La3Au2 (P4/mbm): theory against experiment

Lattice constant a
- calculated, r2SCAN meta-GGA: 8.518 Å
- experiment: 8.431 Å (single crystal, 295 K, single-crystal X-ray diffraction)

Lattice constant c
- calculated, r2SCAN meta-GGA: 4.034 Å
- experiment: 4.062 Å (single crystal, 295 K, single-crystal X-ray diffraction)